We ran HSE06 on NaAuF4 (No. 127) and found that its computed least direct gap is 4.20 eV.
When NaTl2GaF6 (R-3m) is calculated with r2SCAN, the volume is 15.4 Å³/atom.
When MoReO6 (No. 225) is calculated with r2SCAN, the width of the clear window above the lowest plasmon is 0.68 eV, the width of the hyperbolic range of photon energy is 0.00 eV, the chroma C* is 32, the lightness L* is 44, the redness a* is -9 and the yellowness b* is -30.
We ran r2SCAN on Li2RhGa (No. 216) and found that its density is 5.91 g/cm³, its cohesive energy is 3.35 eV/atom and its states at Fermi level is 0.31 per eV per atom.
When cubic Na3PSe4 (No. 217) is calculated with r2SCAN+rVV10, the change of the mean refractive index with pressure is 36.32 10⁻³ per GPa, the largest acousto-optic figure of merit for longitudinal sound is 42.6 10⁻¹⁵ s³/kg and the largest Brillouin figure n⁷p²/ρv is 681.8 10⁻⁹ m² s/kg.
When KSrAs (No. 194) (element: Sr) is calculated with r2SCAN, harmonic, the lowest optical phonon at Γ (negative if imaginary) by r2SCAN is 74 cm⁻¹, the highest phonon at Γ without the LO shift by r2SCAN is 154 cm⁻¹, the lowest phonon among the waves that double the cell (negative if imaginary) by r2SCAN is 20 cm⁻¹, the most imaginary phonon (negative, or 0 if there is none) by r2SCAN is 0 cm⁻¹, the top of the phonon spectrum by r2SCAN is 185 cm⁻¹ and the mean phonon frequency by r2SCAN is 108 cm⁻¹.
We ran r2SCAN on Na2TlAs (No. 225) and found that its density is 5.71 g/cm³, its energy above competing phases is 50 meV/atom and its cohesive energy is 2.13 eV/atom.
We ran r2SCAN, from the optical spectrum on SrNiGe (No. 62) and found that its plasma energy of the free electrons is 2.44 eV.
When SiO2 (No. 12) is calculated with r2SCAN, the volume is 18.6 Å³/atom. As measured, SiO2 (C2/m) has a volume of 19.57 Å³/atom (30 K, diffraction).
When NaB2PO6 (No. 4) is calculated with r2SCAN, the volume is 10.4 Å³/atom.
When HfSb2O6 (No. 143) is calculated with r2SCAN with independent particles and HSE06's gap, the electronic permittivity by independent particles is 4.57, the Abbe number is 17.9, the spread of the onset of absorption between polarisations is 0.24 eV, the limiting solar efficiency of a film 500 nm thick is 3.1 % and the absorption coefficient at 589 nm is 0.00 per μm.
We ran r2SCAN on Ga3BO6 (No. 8) (remark: or more) and found that its hole mass in the heaviest direction is 50 mₑ.
When K3AuSO4 (No. 215) is calculated with r2SCAN+rVV10, the net magnetic moment is 0.00 μB/atom.
When GeIr2Se3 (No. 4) is calculated with r2SCAN+rVV10, the volume is 17.8 Å³/atom.
When Na5SnSb4 (No. 83) is calculated with PBE, the volume is 26.4 Å³/atom.
We ran r2SCAN on 1T-PdSe2 (wavelength: 633, thickness: 10) and found that its chroma C* is 1, its share of sunlight that a flat surface absorbs is 29 %, its transmittance of daylight through a film 10 nm thick is 15 %, its width of the hyperbolic range of photon energy is 0.00 eV, its contrast of the reflectance between polarisations at 633 nm is 8 points and its mean absorption of a small sphere in water from 400 to 700 nm is 10.9 μm² per μm³.
We ran r2SCAN+rVV10 on Ca2SnS4 (No. 65) and found that its formation energy is -1.61 eV/atom.
We ran r2SCAN on Ba2(CN2)Br2 (No. 12) and found that its volume is 26.8 Å³/atom.
When NaGeBO4 (No. 161) is calculated with r2SCAN+rVV10, the formation energy is -2.12 eV/atom.
We ran phonons alone in r2SCAN, at 300 K on CaPtSi3 (No. 107) and found that its mean free path of electrons at 300 K in r2SCAN is 7.9 nm.
We ran DD-r2SCANH with spin-orbit coupling on CsGaSe2-mC16 (No. 15) and found that its excess of the least direct gap over the band gap by DD-r2SCANH is 0.09 eV.
We ran r2SCAN+rVV10 on Eu2SnCl6 (No. 71) and found that its density is 4.32 g/cm³ and its cohesive energy is 4.06 eV/atom.
We ran r2SCAN+rVV10 on K2Sn2O3 (No. 199) (remark: without LO-TO splitting) and found that its highest zone-center phonon frequency is 661 cm-1.
When Ag3IBr3Cl (No. 12) is calculated with r2SCAN+rVV10, the density is 5.69 g/cm³, the energy above competing phases is 47 meV/atom and the cohesive energy is 2.45 eV/atom.
We ran r2SCAN+rVV10 on CaTiN2 (No. 129) and found that its density is 3.61 g/cm³, its energy above competing phases is -85 meV/atom and its cohesive energy is 5.88 eV/atom.
When Mg2AlB6 (No. 191) is calculated with r2SCAN, the computed band gap is 0.00 eV.
When NaNbI2Cl6 (P-1) (gap: HSE06, wavelength: 620, thickness: 500) is calculated with r2SCAN with independent particles and HSE06's gap, at long wavelengths, the long-wave refractive index by independent particles is 2.20 and the long-wave birefringence by independent particles is 0.463.
We ran PBEsol on Li2OsP2 (No. 127) and found that its density is 6.48 g/cm³ and its states at Fermi level is 0.30 per eV per atom.
We ran r2SCAN on ScCrC2 (No. 59) and found that its formation energy is -0.37 eV/atom.
We ran r2SCAN on Mo2Sb3O9(BO3) (No. 1) and found that its formation energy is -1.83 eV/atom.
We ran r2SCAN+rVV10 on Ba3Ta2S8 (P2/m) and found that its volume is 25.1 Å³/atom. In experiments on it, the volume is 25.06 Å³/atom (diffraction).
When breithauptite (NiSb) (P63/mmc) is calculated with r2SCAN, the width of the hyperbolic range of photon energy is 0.00 eV, the chroma C* is 20, the lightness L* is 79, the redness a* is -1, the yellowness b* is 20 and the least plasma energy over polarisations is 6.14 eV.